B2 NiSi by r²SCAN => volume 11.0 Å³ per atom; vs experiment: NiSi (Pnma): volume = 12.09 Å³/atom (diffraction)
La3MnN4H (space group I4/mcm) by r²SCAN => volume 14.5 Å³ per atom
LuIr3 (space group R-3m) by PBE => volume 17.5 Å³ per atom
SrCoIO6 (space group P312) by r²SCAN => volume 13.2 Å³ per atom
LuW4N (space group I4/mmm) by r²SCAN => volume 15.0 Å³ per atom
Fr2PbF4 (space group Fd-3m) by r²SCAN => volume 28.8 Å³ per atom
Ag2SnTe2 (space group P6_3/mmc) by r2SCAN+rVV10 => volume 27.4 Å³ per atom
Ti2AlB6 (space group P6/mmm) by r²SCAN => volume 8.5 Å³ per atom
PtIF (space group Pc) by r2SCAN+rVV10 => volume 20.9 Å³ per atom
BeNiCl (space group P4/nmm) by r2SCAN+rVV10 => volume 17.4 Å³ per atom
ThV2O6 (space group Cmmm) by r²SCAN => volume 12.1 Å³ per atom
EuPt3In (space group R-3m) by PBE => volume 20.2 Å³ per atom
ZrNbRu2As2 (space group P-4m2) by PBEsol => volume 17.7 Å³ per atom
ThMn2GaGe (space group P4/nmm) by r²SCAN => volume 19.1 Å³ per atom
GdRh5H3 (space group P-6m2) by r²SCAN => volume 11.9 Å³ per atom
LiAgS (space group P4_2/ncm) by PBEsol => volume 18.3 Å³ per atom